Computed values

Task: estimate the DFT (PBE) result for Rb3KI4 in Pm-3m.
Answer: computed E_g 3.71 eV

Q: What does DFT (LDA) give for rock-salt LiCl ((001)-plane biaxial strain: +3.6%, cell clamped out of plane)?
A: The CBM effective mass is 0.46 m₀.

Task: estimate the DFT (PBEsol) result for B2 CoAl in Pm-3m.
Answer: electronic density of states near the Fermi level (within about 0.2 eV) 0.425 states/eV per atom, mean magnitude of the group velocity on the Fermi surface 3.251 10⁵ m/s, intraband plasma frequency ω_p (isotropic average) 4.015 eV and direction-averaged ρλ 17.15 10⁻¹⁶ Ω m²

Task: estimate the DFT (PBEsol) result for cubic CdS in #216.
Answer: compression modulus 62 GPa
Measurements on CdS (P63mc) find a bulk modulus of 62 GPa.

Q: What does DFT (PBE) give for Li in #229 (pressure: 3 GPa)?
A: The atomic volume is 17.2 Å³ per atom.
In experiments on Li (Im-3m) at ambient pressure, the volume is 21.63 Å³/atom (293 K, diffraction).

Task: estimate the DFT (r2SCAN) result for Pd in #225 (pressure: 10 GPa).
Answer: atomic volume 14.2 Å³ per atom
Measurements on Pd (Fm-3m) at ambient pressure find a volume of 14.71 Å³/atom (diffraction).

Task: estimate the DFT (PBEsol) result for Y2C in #166 (pressure: 3 GPa).
Answer: room-temperature resistivity 48.7 μΩ-cm
In the lab, Y2C (R-3m) at ambient pressure shows a resistivity of 217 μΩ cm (polycrystal, 300 K).

Task: estimate the SCAN result for ordered Hf0.75Ti0.25NiSn in #215.
Answer: computed E_g 0.49 eV

Q: What does SevenNet-l3i5 (machine-learned potential) give for ZnTe in #216 (+1.6% (001) biaxial strain)?
A: The atomic volume is 29.9 Å³ per atom.
When unstrained ZnTe (F-43m) is measured, the volume is 28.22 Å³/atom (diffraction).

Q: What does DFT (PBE) give for rock-salt SnAs in Fm-3m?
A: The computed E_g is 0.00 eV.

Q: What does hybrid DFT (HSE06) give for LiMgN in F-43m?
A: The computed smallest direct gap is 3.637 eV.
Measurements on LiMgN (alloy, Fm-3m) find a band gap of 3.3 eV.

Task: estimate the HSE06@PBE result for ZrSiC2 in #156 (-1.2% [11-20] uniaxial strain).
Answer: computed E_g 1.47 eV